{"formula": "Nb4Co", "sg": "I4/m, #87", "xc": "HSE06", "lowest zone-center optical phonon frequency (negative if imaginary) [cm⁻¹]": 127.6}
{"formula": "Fe3AlSi2", "sg": "P4/mmm, #123", "xc": "r2SCAN", "density of states N(E) averaged over approximately E_F ± 0.4 eV [states/eV per atom]": 0.588}
{"formula": "NiPt3", "sg": "Pmmm, #47", "xc": "PBEsol", "density of states N(E) averaged over approximately E_F ± 0.2 eV [states/eV per atom]": 1.783, "Fermi velocity averaged over the Fermi surface [10⁵ m/s]": 2.747, "spin polarization ratio near the Fermi energy [%]": -23.44, "largest local magnetic moment (spin contribution) [μB]": 0.601}
{"formula": "GdSnO", "sg": "P4/nmm, #129", "xc": "MS-PBEl", "total magnetic moment per atom [μB/atom]": 2.33}
{"formula": "IrO2", "sg": "P42/mnm", "case": "+1% uniaxial strain along [100]", "xc": "PBEsol", "V/N [Å3/atom]": 10.5, "expt.": "unstrained IrO2 (P42/mnm): volume = 10.68 Å³/atom (diffraction)"}
{"formula": "Au2Si", "sg": "Cmc21, #36", "xc": "optB88-vdW", "remark": "doubtful: it includes the strain energy of another functional's geometry", "formation energy [eV/atom]": 0.09}
{"formula": "MgCd3Hg2S6", "sg": "P3m1", "case": "+0.8% uniaxial strain along [11-20]", "xc": "HSE06", "average Poisson strain [%]": -0.285}
{"formula": "SrGaInS4", "sg": "P4/nbm, #125", "xc": "r²SCAN+D3(BJ)-ATM+SOC", "computed smallest direct gap [eV]": 3.148}